DFT results

crystal, space group, case, observed, functional, remark, result
Ba3CaAg4Se2Te2F4, "I4mm, no. 107", +0.8% biaxial strain parallel to (001), -, r2SCAN0, -, theoretical VBM–CBM gap 2.9 eV
Hf3Co4Ge4, "Immm, no. 71", -, -, PET-OMat-S (machine-learned potential), without LO-TO splitting, highest optical phonon frequency at Γ 300 cm-1
BaAg2Sn3, P6/mmm, -, -, SevenNet-l3i5 (machine-learned potential), -, compression modulus 48 GPa
Fe4Pd4Pt5, I4/m, -, -, PET-OMat-S (machine-learned potential), -, E_f -0.2 eV per atom
tetragonal barium titanium oxide, -, -, band gap = 3.4 eV (bulk), WC, -, theoretical VBM–CBM gap 1.9 eV
Mg6RhPt5, "Cmmm, no. 65", under uniaxial strain of -3% in the [010] direction, -, PET-MAD-S 1.6 (machine-learned potential), -, average volume per atom 15 Å3/atom
lanthanum yttriate, "P2/c, no. 13", -, -, HISS, -, theoretical VBM–CBM gap 6.1 eV
Cd2SeTe, "R3m, no. 160", -, -, OFR2, -, theoretical lowest direct band-gap energy E_dir 0.387 eV
MnNi2As, "P4/mmm, no. 123", "ε_biax = -2.4% in the (001) plane, all other strains zero", -, DFT (PBEsol), -, magnetization M 0.0 μ_B/atom
MnFeSn, "Pnma, no. 62", -3.6% biaxial strain parallel to (001), -, MACE-MPA-0 (machine-learned potential), -, elastic strain energy 21.05 meV per atom; ⟨σ_∥⟩ (tension positive) -4.664 GPa
lead monotelluride, "I4/mmm, no. 139", -, PbTe (Fm-3m): volume = 33.90 Å³/atom (diffraction), DFT-LDA, -, average volume per atom 34 Å3/atom
sodium uranate(V), "Pm-3m, no. 221", -, -, SevenNet-l3i5 (machine-learned potential), -, G_VRH 51.77 GPa; Young's modulus E in the Hill approximation 135.7 GPa; elastic stiffness c11 239.9 GPa; elastic stiffness c12 59.39 GPa; elastic stiffness c44 35.05 GPa; Poisson's ratio (Hill) 0.311